1. YZnPO (R-3m): r2SCAN+rVV10 atomic volume 16 Å³ per atom
2. Ba2Cr2Ti4O13 (C2/m): r2SCAN+U atomic volume 13 Å³ per atom
3. Na4OI2 (I4/mmm): r2SCAN atomic volume 24 Å³ per atom [experimental value: volume = 25.03 Å³/atom (diffraction)]
4. ferroelectric perovskite cadmium titanium oxide (Pna21): r2SCAN+rVV10 atomic volume 11 Å³ per atom [experimental value: volume = 11.03 Å³/atom (diffraction)]
5. OsSb16Si16Te47 (P1): r2SCAN+rVV10 atomic volume 31 Å³ per atom
6. Cs4Au7Sn2 (R-3m): r2SCAN atomic volume 32 Å³ per atom [experimental value: volume = 30.41 Å³/atom (diffraction)]
7. LaFeSi (P4/nmm): r2SCAN atomic volume 21 Å³ per atom
8. HfNbGe (Pnma): r2SCAN atomic volume 18 Å³ per atom
9. GaSiO3 (P-31m): r2SCAN+rVV10 atomic volume 11 Å³ per atom
10. PbFCl-type strontium fluoroiodide: r2SCAN+rVV10 atomic volume 26 Å³ per atom
11. Zr2TiC3 (P-3m1): PBEsol atomic volume 12 Å³ per atom
12. Cd2Sn2Sb3As (C2): r2SCAN atomic volume 33 Å³ per atom